Benchmark for C5H4O2N4 (P-1)

### Volume
| source | value | notes |
|---|---|---|
| r2SCAN+rVV10 | 10.41 Å³/atom | calculated |
| lab | 11.40 Å³/atom | 295 K, diffraction |